Simulation summary

Cd1 S4 Zn3 [#156], +2.25% shear strain between [0001] and [11-20] by revPBE+D3(BJ) => calculated smallest direct gap 1.620 eV [experiment: Cd0.25Zn0.75S (alloy, P63mc): band gap 3.2 eV (film, optical absorption)]
La4 O12 Ti3 [#148] by TPSS (remark: doubtful) => hole mass (harmonic mean over directions) 1.318 m_e
Ni1 Sn2 Zn1 [#164] by DFT-LDA => energy of formation -0.14 eV per atom
Mo2 S2 Se1 Te1 [#156], +1% biaxial strain in the (0001) plane, other dimensions held by PBE0 => calculated band gap 1.32 eV